First-principles data

According to PET-OMat-S (machine-learned potential), FeMn2Te3 (R32) (under biaxial strain of -2.25% in the (0001) plane) has an average volume per atom of 21.5 Å³/atom. At the DFT (PBEsol) level, HfZrN2 (Fdd2) shows an average volume per atom of 11.6 Å³/atom. At the PBE+D3 level, BaLi4Se2I2 (P4/mmm) shows an average volume per atom of 29.5 Å³/atom. According to SevenNet-0 (machine-learned potential), PbRuO3 (Pm-3m) has an average volume per atom of 12.8 Å³/atom. According to GFN1-xTB (tight binding), CSi2 (C2/m) (under biaxial strain of -2.4% in the (100) plane) has an average volume per atom of 14.0 Å³/atom. According to PBE+U, CrHfO4 (P21/c) has an average volume per atom of 11.2 Å³/atom. According to rev-vdW-DF2, ordered CdS0.375Se0.375Te0.25 (P4mm) has an average volume per atom of 23.7 Å³/atom. At the MS2 level, NbHf2Sc (Pmm2) (under biaxial strain of -3% in the (001) plane) shows an average volume per atom of 20.4 Å³/atom. According to PET-OMAD-S (machine-learned potential), YSc2Al3N6 (P3m1) has an average volume per atom of 10.2 Å³/atom. At the PBE+D3(BJ) level, ordered WS0.75Se1.25 (P3m1) (under biaxial strain of -2% in the (0001) plane) shows an average volume per atom of 18.3 Å³/atom. According to PET-OMAD-S (machine-learned potential), ordered InAs0.25P0.25Sb0.5 (Pm) has an average volume per atom of 30.4 Å³/atom. At the RPBE level, ordered NiSe0.5S0.5 (P-6m2) shows an average volume per atom of 14.9 Å³/atom. At the MACE-MPA-0 (machine-learned potential) level, CoFeB (Ima2) (under biaxial strain of -1.5% in the (001) plane) shows an average volume per atom of 8.6 Å³/atom. Experimentally, unstrained ZnTe (F-43m) has a volume of 28.22 Å³/atom (diffraction). At the DFT (PBEsol) level, ZnTe (P63mc) (under biaxial strain of -2% in the (0001) plane) shows an average volume per atom of 27.2 Å³/atom. At the DFT (r2SCAN) level, K4SbTaO6 (P3) (under uniaxial strain of -3% in the [0001] direction) shows an average volume per atom of 16.7 Å³/atom. According to DFT (LDA), ordered W0.75Mo0.25S0.5Se1.5 (Pm) has an average volume per atom of 19.2 Å³/atom.